{"formula": "titanium(IV) oxide-II", "sg": "Pbcn", "xc": "r2SCAN+rVV10", "mass density [g/cm³]": 4.35, "decomposition energy ΔEd (compound minus competing phases) [meV/atom]": -148, "E_coh [eV per atom]": 6.92, "lab value": "density = 4350 kg/m³ (α-PbO2 type, orthorhombic, theoretical (X-ray) density); TiO2 (phase not stated): cohesive energy = 1913 kJ/mol, or 6.609 eV per atom (atomisation enthalpy at 298 K)"}
{"formula": "ZrYB4", "sg": "Pmmm", "xc": "DFT (r2SCAN)", "E_surf for the lowest-energy termination of the most easily formed face [J m⁻²]": 1.57, "work function of the most stable termination of the lowest-energy surface [eV]": 3.21}
{"formula": "Ag2GeSe2S", "sg": "Cmc2_1", "case": "element: Ag", "xc": "r2SCAN+rVV10, harmonic", "lowest zone-center optical phonon frequency from r2SCAN (imaginary modes shown as negative) [1/cm]": 21, "ω_max(Γ) (r2SCAN, no LO-TO splitting) [1/cm]": 340, "lowest r2SCAN vibrational frequency among modes that double the unit cell (negative for an imaginary mode) [1/cm]": -12, "wavenumber of the largest imaginary mode at the r²SCAN level (written as negative, 0 if absent) [1/cm]": -12, "ω_max (r2SCAN) [1/cm]": 358}
{"formula": "Ti2PbBaO6", "sg": "Amm2", "xc": "DFT (r2SCAN)", "average volume per atom [Å^3/atom]": 13.1}
{"formula": "Ga8Be15MgCu8Te32", "sg": "P-4", "xc": "HSEsol", "mass density [g/cm³]": 5.61, "decomposition energy ΔEd (compound minus competing phases) [meV/atom]": 20}
{"formula": "GaZnAgS3", "sg": "Cm", "xc": "the study of doping limits (r2SCAN, against HSE06's band edges)", "n-type dopability limit below the conduction-band minimum (CBM) [eV]": 0.53, "E_pin(p-type) − E_VBM [eV]": 0.07, "larger of the doping-limit offsets EC − E_lim(n) and E_lim(p) − EV [eV]": 0.53}
{"formula": "Al2PdLi", "sg": "Fm-3m", "xc": "DFT (r2SCAN)", "E_form [eV per atom]": -0.65}
{"formula": "L12 lanthanum tristannide", "sg": "Pm-3m", "case": "no spin", "xc": "DFT (r2SCAN)", "E_form [eV per atom]": -0.56, "lab value": "LaSn3 (Pm-3m): formation enthalpy = -242.8 kJ/mol (powder, direct calorimetry)"}
{"formula": "GaCa3O", "sg": "Pm-3m", "xc": "DFT (r2SCAN)", "largest site-resolved magnetic moment [μ_B]": 0.22, "net magnetization [T]": 0.00, "abs(P(EF)) [%]": 0.00, "energetic preference for ferromagnetism over the lowest-lying alternative ordering [meV per magnetic atom]": -12}
{"formula": "MnCd4Te4Se", "sg": "I-4", "xc": "r2SCAN+rVV10", "mass density [g/cm³]": 5.58, "decomposition energy ΔEd (compound minus competing phases) [meV/atom]": 41, "E_coh [eV per atom]": 2.71}
{"formula": "In6Ni4Y(100) slab", "sg": "I-42m", "case": "no spin", "xc": "DFT (r2SCAN)", "surface energy [J m⁻²]": 1.31}
{"formula": "high-temperature hexagonal barium aluminum oxide", "xc": "DFT (r2SCAN)", "net magnetization [μB/atom]": 0.00}
{"formula": "Zn3Pd4Y2(150) slab", "sg": "Cmce", "xc": "DFT (r2SCAN)", "work function [eV]": 3.74}
{"formula": "Zn10Rh18ScB8", "sg": "P4/mbm", "xc": "DFT (r2SCAN)", "shear modulus μ [GPa]": 81, "tensile modulus [GPa]": 215}
{"formula": "FeTaB3(131) slab", "sg": "Cmcm", "xc": "DFT (r2SCAN)", "adsorption energy of the undissociated H2O molecule with the r²SCAN meta-GGA [eV]": -0.87}
{"formula": "Nb3Te", "sg": "P4/nmm", "case": "(001) surface", "xc": "rev-vdW-DF2", "work function [eV]": 4.05}
{"formula": "InNaS2", "sg": "R-3m", "xc": "r2SCAN+rVV10", "mass density [g/cm³]": 4.07, "decomposition energy ΔEd (compound minus competing phases) [meV/atom]": -82, "E_coh [eV per atom]": 3.60}
{"formula": "ZrY3O6", "sg": "R-3", "xc": "DFT (r2SCAN)", "bulk modulus B [GPa]": 153}
{"formula": "GaHf3C(011) slab", "sg": "Cmcm", "xc": "DFT (r2SCAN)", "surface energy [J m⁻²]": 2.09}
{"formula": "Ir2Hf", "sg": "I4_1/amd", "xc": "DFT (r2SCAN)", "current spin polarization (I_maj − I_min)/(I_maj + I_min) [%]": 0.00, "smallest unscreened plasma frequency for any polarisation direction [eV]": 2.84, "highest Drude plasma frequency along any direction [eV]": 5.48, "ρ × λ [10⁻¹⁶ Ω m²]": 11.5, "(ρλ)_min (best transport axis) [10⁻¹⁶ Ω m²]": 8.7, "worst-axis ρλ product [10⁻¹⁶ Ω m²]": 32.3}
{"formula": "Bi2Sr2S5", "sg": "Pnma", "xc": "HSE06+D3", "net magnetization [μB/atom]": 0.00}
{"formula": "Pd8MgH6", "sg": "P-1", "xc": "DFT (r2SCAN)", "E_form [eV per atom]": -0.19}
{"formula": "Nb2Sn2O7(010) slab", "sg": "Cmc2_1", "case": "atoms: as cut", "xc": "DFT (r2SCAN)", "VBM depth below vacuum (semi-local functional) [eV]": 4.94, "electron affinity (semilocal DFT) [eV]": 3.19}
{"formula": "Ti3Y5N8(01-12) slab", "sg": "R-3m", "xc": "DFT (r2SCAN)", "surface energy [J m⁻²]": 1.06}
{"formula": "Pb2GeTeSe2", "sg": "P3m1", "xc": "hybrid DFT (HSE06)", "computed minimum direct energy gap [eV]": 0.88, "computed SOC-corrected band gap [eV]": 0.48}
{"formula": "NpSe2Br2", "sg": "P-1", "xc": "r2SCAN+rVV10", "Wulff shape flatness": 2.21, "surface area fraction of the dominant form on the equilibrium crystal shape [%]": 47, "Wulff-averaged surface energy [J m⁻²]": 0.21, "ΔEf (5 nm particle) [eV per atom]": -1.258}
{"formula": "Re2WTi(110) slab", "sg": "Fm-3m", "xc": "RPBE", "Ead of H using RPBE [eV]": -0.81, "Ead of N using RPBE [eV]": -1.82, "DFT-RPBE ΔΔE_ads(H − N) [eV]": 1.02}
{"formula": "magnesium metagermanate (MgGeO3)", "sg": "R3c", "case": "ion: O, by: vacancy, directions: 3", "xc": "r2SCAN (on a learned potential's structures, which DFT didn't relax again where its forces were small, with any size correction from that potential's own relaxations)", "3D O vacancy migration barrier [eV]": 0.74}
{"formula": "HgNi2Lu2", "sg": "Cmmm", "xc": "DFT (r2SCAN)", "bulk modulus B [GPa]": 95}
{"formula": "Pd4Ge", "sg": "P-1", "case": "(221) surface", "xc": "RPBE", "surface energy [J m⁻²]": 0.94}
{"formula": "monoclinic aluminum orthoniobate", "case": "element: Nb", "xc": "PBEsol+U+V (U and V by linear response)", "largest atomic magnetic moment from PBEsol+U+V [μ_B]": 0.00}
{"formula": "HfTaSi", "sg": "Fmmm", "case": "neutral Hf vacancy", "xc": "DFT (r2SCAN)", "vacancy-induced Δμ_tot [μ_B]": 0.00}